DFT results

| Compound | Symmetry | Functional | Volume [Å3/atom] | measured |
|---|---|---|---|---|
| Ba$_3$Pd$_2$ | P6$_3$/mmc | DFT-r2SCAN | 36.0 | - |
| Hf3C2Sb2 | P-3m1 | DFT-r2SCAN | 19.5 | - |
| ScZr$_2$CN$_2$ | P-3m1 | DFT-r2SCAN | 12.2 | - |
| Sr2TiGeO6 | Fm-3m | DFT-HSE06 | 11.3 | - |
| HfPd$_5$Pb$_2$ | I4/mmm | DFT-r2SCAN | 20.0 | - |
| Ta3MoGa2C3 | R3m | r2SCAN+rVV10 | 13.3 | - |
| Au$_2$Al$_3$Pb | P-3m1 | DFT-r2SCAN | 20.9 | - |
| Cu$_2$WMoO$_8$ | P-1 | DFT-r2SCAN | 11.1 | - |
| HfSb$_5$Se$_{12}$ | P-1 | r2SCAN+rVV10 | 28.4 | - |
| BiCuBr$_4$ | P4$_1$22 | DFT-r2SCAN | 31.3 | - |
| Sr$_{10}$As$_2$Se$_7$ | Pnnm | DFT-r2SCAN | 32.0 | - |
| ordered GeSe$_{0.75}$S$_{0.25}$ | Pmn2$_1$ | DFT-r2SCAN | 23.1 | - |
| CaGd$_{15}$Ti$_{15}$SiO$_{48}$ | P1 | r2SCAN+U | 11.7 | - |
| Na$_2$AgAs | Cmcm | r2SCAN+rVV10 | 22.2 | Na2AgAs (C2221): volume = 22.60 Å³/atom (diffraction) |
| La$_2$ZrO$_5$ | Pnma | DFT-r2SCAN | 16.5 | - |
| MgSc$_8$SiS$_{10}$ | P-1 | DFT (LDA) | 18.5 | - |